Computed values

Compound; Symmetry; System; Functional; Remark; Result; experiment
ordered Mg0.25Zn0.75O; P-43m; -4.5% uniaxial strain along [001]; r2SCAN; -; theoretical energy band gap 1.74 eV; Mg0.25Zn0.75O (alloy, wurtzite, P63mc): band gap = 3.8 eV (film, 300 K, optical absorption)
HfNb3C4; Pm-3m; -; LDA; without LO-TO splitting; maximum zone-center phonon frequency (no LO-TO splitting) 657 1/cm; -
Ca2LaSe3; C2/m; -; HSE06; -; atomic volume 26.8 Å3/atom; -
PtS2Cl6; P-1; -; DD-PBE0; -; theoretical minimum direct band gap 3.684 eV; -